Computed values

Experiment gives AlN (P63mc) a band gap of 6.28 eV (hexagonal, 0 K). Calculations on AlN with GW (G₀W₀@PBE) yield a computed minimum direct band gap of 5.794 eV.
With DFT (PBEsol), we obtain for B1 BaTe (+1.5% uniaxial deformation along [001]) a computed minimum direct band gap of 1.812 eV.
With HSE06@PBE, we obtain for PbZnS2 in P-4m2 a computed minimum direct band gap of 2.206 eV.
Experimentally, GaAs (cubic, F-43m) at ambient pressure has a band gap of 1.42 eV (direct). Calculations on GaAs (external pressure of 2 GPa) with GW (G₀W₀@PBE) yield a computed minimum direct band gap of 1.454 eV.
As measured, unstrained SiO2 (P42/mnm) has an optical gap of 8.75 eV (single crystal, 290 K, optical absorption threshold). With mBJ, we obtain for alpha-quartz SiO2 ((0001) in-plane biaxial strain of -1%) a computed minimum direct band gap of 8.620 eV.
With DFT (PBE), we obtain for trigonal ScAlN2 in P3m1 ((0001) in-plane biaxial strain of -4.5%) a computed minimum direct band gap of 2.758 eV.
Experimentally, unstrained K2PdBr4 (P4/mmm) has an optical gap of 1.82 eV (single crystal, 8 K, optical absorption). Calculations on tetragonal K2PdBr4 in P4/mmm (+1% uniaxial deformation along [001]) with PBEsol0 yield a computed minimum direct band gap of 3.202 eV.
With B3LYP, we obtain for tetragonal B2NP in P-4m2 (+1.5% uniaxial deformation along [001]) a computed minimum direct band gap of 2.305 eV.
Calculations on SiGe in P-6m2 (+3.6% biaxial strain in the (0001) plane) with PBE0 (remark: doubtful: the step to a band edge, which was taken from another method's bands, may not hold here) yield a computed minimum direct band gap of 1.174 eV.
In the lab, unstrained CdTe (F-43m) shows a band gap of 1.44 eV (298 K). Calculations on CdTe (+3% (001) biaxial strain, out-of-plane dimension fixed) with SCAN yield a computed minimum direct band gap of 0.785 eV.
In experiments on PbSe (rocksalt, Fm-3m) at ambient pressure, the smallest direct gap is 0.29 eV (300 K). Calculations on rock-salt PbSe (external pressure of 2 GPa) with B3PW91 yield a computed minimum direct band gap of 1.004 eV.
In experiments on BAs (F-43m) at ambient pressure, the smallest direct gap is 4.12 eV (298 K, ellipsometry). Calculations on cubic BAs (external pressure of 7.5 GPa) with DFT (PBE) yield a computed minimum direct band gap of 3.312 eV.
With GW (G₀W₀@PBE), we obtain for tetragonal Mg2ZnO3 in I4/mmm ((001) in-plane biaxial strain of +2.25%) a computed minimum direct band gap of 5.106 eV.
Calculations on tetragonal MgHgS2 in P-4m2 (-1% uniaxial deformation along [001]) with MS2 yield a computed minimum direct band gap of 1.490 eV.
Experiment gives unstrained GaN (wurtzite, P63mc) a band gap of 3.5 eV. With HSE06@PBE, we obtain for GaN ((0001) in-plane biaxial strain of -1.5%) a computed minimum direct band gap of 3.285 eV.
Calculations on rhombohedral ZnSiN2 in R3m with PBEsol+D3(BJ) yield a computed minimum direct band gap of 0.699 eV.
Calculations on rhombohedral SrB2SnO6 in R-3 (lattice fixed to that of CaB2SnO6) with DFT (PBEsol) yield a computed minimum direct band gap of 4.866 eV.
With GW (G₀W₀@PBEsol), we obtain for rhombohedral ScInN2 in R-3m a computed minimum direct band gap of 3.422 eV.
Experiment gives LiI (Fm-3m) a band gap of 6.1 eV (rock salt, mostly low-temperature values). Calculations on cubic LiI in Fm-3m with HSE06 hybrid DFT yield a computed minimum direct band gap of 5.533 eV.
In the lab, CaMg2N2 (P-3m1) shows a band gap of 3.2 eV (trigonal P-3m1, powder, 300 K, diffuse reflectance). Calculations on CaMg2N2 in P-3m1 with GW (G₀W₀@PBE) yield a computed minimum direct band gap of 3.179 eV.
Experimentally, In0.25Ga0.75As (alloy, F-43m) has a band gap of 1.18 eV (film, strained on GaAs, optical measurement). With HSE06@PBE, we obtain for tetragonal InGa3As4 in I-42m a computed minimum direct band gap of 0.851 eV.
Experiment gives CsAuBr3 (I4/mmm) a band gap of 1.6 eV. Calculations on tetragonal CsAuBr3 perovskite with DFT (PBEsol) (remark: doubtful) yield a computed minimum direct band gap of 0.406 eV.
With DFT (PBEsol), we obtain for delafossite CuInO2 in R-3m a computed minimum direct band gap of 0.738 eV.
Calculations on rhombohedral NaNGeO in R3m with HSE06@PBE yield a computed minimum direct band gap of 1.610 eV.